Computed values

r²SCAN run on Hg₂Cd₄TeSSe₄ [Cm, #8] finished: volume per atom = 29.5 A^3/atom
LDA run on MgZn₂SeTe₂ [P3m1, #156] finished: volume per atom = 26.4 A^3/atom
optB88-vdW run on Cd₄Hg₄S₇Se [P3m1, #156] finished: volume per atom = 27.0 A^3/atom
rev-vdW-DF2 run on AuBiTe₂ [R-3m, #166] finished: volume per atom = 29.4 A^3/atom
SCAN run on W6IrNi [Pm-3] finished: volume per atom = 14.7 A^3/atom
BEEF-vdW run on Mg3Hf3Cu3Zn2In [Imm2] finished: volume per atom = 17.7 A^3/atom
MS1 run on Zn₅STe₄ [I-4m2, #119] finished: volume per atom = 26.6 A^3/atom
PET-OMat-S (machine-learned potential) run on Ti₃Mo₅ [Im-3m, #229] finished: volume per atom = 15.7 A^3/atom
r2SCAN+SOC run on IrO2 [P42/mnm] finished: volume per atom = 10.7 A^3/atom; vs lab value: volume 10.68 Å³/atom (diffraction)
PBEsol run on BaAu₂In₂ [I4/mmm, #139] finished: volume per atom = 25.4 A^3/atom; vs lab value: BaAu2In2 (Pnma): volume 25.51 Å³/atom (293 K, diffraction)
MS2 run on TiAuIn₂ [P4/mmm, #123], -1.2% uniaxial strain along [001] finished: volume per atom = 18.6 A^3/atom
HSE06 run on In₅Al₂AsSb₆ [R3m, #160] finished: volume per atom = 32.4 A^3/atom
r²SCAN run on Y₂O₃ [R-3c, #167] finished: volume per atom = 14.6 A^3/atom; vs lab value: Y2O3 (Ia-3): volume 14.87 Å³/atom (diffraction)
PET-OMat-S (machine-learned potential) run on LaPt4Zn2 [I4/mmm] finished: volume per atom = 17.8 A^3/atom
LDA run on Zn₂Si₂SbAs₃ [C2, #5] finished: volume per atom = 22.2 A^3/atom
rVV10 run on HfZrSnS₆ [R3, #146] finished: volume per atom = 23.4 A^3/atom
PET-OMAD-S+D3(BJ) (machine-learned potential) run on BaCaAg4S4 [C2/m] finished: volume per atom = 20.6 A^3/atom
mBEEF run on scheelite LuVO₄ finished: volume per atom = 11.4 A^3/atom; vs lab value: LuVO4 (I41/amd): volume 12.80 Å³/atom (298 K, diffraction)
r²SCAN run on AgAl [P2/m, #10] finished: volume per atom = 16.4 A^3/atom; vs lab value: AgAl (R-3m): volume 17.18 Å³/atom (diffraction)
SOGGA run on MgScAu₂ [P4/mmm, #123] finished: volume per atom = 18.0 A^3/atom
r²SCAN run on V2SbS [R3m] finished: volume per atom = 16.2 A^3/atom
HSE06 run on Mo₂Sn₃Sb [Fmm2, #42] finished: volume per atom = 20.4 A^3/atom
r2SCAN+rVV10+SOC run on SrSn₅Te₆ [C2/m, #12] finished: volume per atom = 32.8 A^3/atom
PET-OMAD-S (machine-learned potential) run on IrAgZn4Si2 [P-6m2] finished: volume per atom = 15.2 A^3/atom
HISS run on Ta4NbN5 [P-6m2] finished: volume per atom = 10.6 A^3/atom
HSE06 run on C15 NbCo2 [Fd-3m] finished: volume per atom = 12.3 A^3/atom; vs lab value: volume 12.95 Å³/atom (diffraction)
PBEsol run on AgPS [Pnma, #62] finished: volume per atom = 20.1 A^3/atom
PET-OMat-S (machine-learned potential) run on HfRuNiAl [F-43m, #216] finished: volume per atom = 14.8 A^3/atom
rev-vdW-DF2 run on 2H-WS2 [P63/mmc], at 2 GPa finished: volume per atom = 17.3 A^3/atom; vs lab value: WS2 (P63/mmc) at ambient pressure: volume 17.68 Å³/atom (diffraction)
r2SCAN+D3(BJ) run on ZrS₃ [P2₁/m, #11], -1.5% uniaxial strain along [010] finished: volume per atom = 20.7 A^3/atom
rev-vdW-DF2 run on PdPtS4Cl4 [P-1] finished: volume per atom = 20.8 A^3/atom
BEEF-vdW run on Ti₃Nb₂Au [P4/mmm, #123] finished: volume per atom = 17.4 A^3/atom